First-principles data

With r2SCAN, we obtain for KUO3 in Pm-3m a largest atomic moment of 0.92 μB, a magnetisation of 0.00 T and a lead of parallel spins over the best other order of -15 meV per magnetic atom. Measurements on it find an ordered moment of 0.2 μB (for U, roughly, at a low temperature, by neutron diffraction, on a powder).

Calculations on Fe6SnSb in P-6m2 with r2SCAN yield a largest atomic moment of 2.77 μB, a magnetisation of 1.64 T, a size of the spin polarisation at Fermi level of 44 % and a lead of parallel spins over the best other order of 51.5 meV per magnetic atom.

Calculations on Fe18CoGa4Te4 in P4/mmm, #123 with r2SCAN yield a largest atomic moment of 2.90 μB, a magnetisation of 1.46 T, a size of the spin polarisation at Fermi level of 22 % and a lead of parallel spins over the best other order of 42 meV per magnetic atom.

With r2SCAN, we obtain for CoMn2V3O8 in R-3m, #166 (remark: the magnetic order is undecided) a largest atomic moment of 3.87 μB and a magnetisation of 0.00 T.

With r2SCAN, we obtain for Ba9In3O2 in P-3m1, #164 (remark: the magnetic order is undecided) a largest atomic moment of 0.17 μB, a magnetisation of 0.05 T and a size of the spin polarisation at Fermi level of 37 %.

Calculations on ferric niobate (FeNbO4) in Cc, #9 with HSE06 yield a largest atomic moment of 4.02 μB, a magnetisation of 0.00 T and a lead of parallel spins over the best other order of -80 meV per magnetic atom.

Calculations on kusachiite (bismuth cuprate) with r²SCAN+U yield a largest atomic moment of 0.65 μB, a magnetisation of 0.00 T and a lead of parallel spins over the best other order of -7 meV per magnetic atom. Measurements on it find an ordered moment of 0.63 μB (for Cu, very low temperature).

Calculations on CaMn3O4 in Pm-3m, #221 with r²SCAN+U yield a largest atomic moment of 4.29 μB, a magnetisation of 0.00 T and a lead of parallel spins over the best other order of -49 meV per magnetic atom.

Calculations on Ru2Ir3B3 in P63/mmc, #194 with r2SCAN (remark: the magnetic order is undecided) yield a largest atomic moment of 0.46 μB, a magnetisation of 0.00 T, a size of the spin polarisation at Fermi level of 0.00 % and a lead of parallel spins over the best other order of -1 meV per magnetic atom.

With r2SCAN, we obtain for TcSb2 in Pnnm, #58 a largest atomic moment of 0.79 μB, a magnetisation of 0.17 T, a size of the spin polarisation at Fermi level of 65 % and a lead of parallel spins over the best other order of 43 meV per magnetic atom.

With r²SCAN+rVV10, we obtain for NaFe2SbO4(SO4)2 in P-1, #2 a largest atomic moment of 3.87 μB, a magnetisation of 0.00 T and a lead of parallel spins over the best other order of -30 meV per magnetic atom.

With r2SCAN, we obtain for Sr7CuIr16O48 in C2, #5 a largest atomic moment of 0.73 μB and a magnetisation of 0.01 T.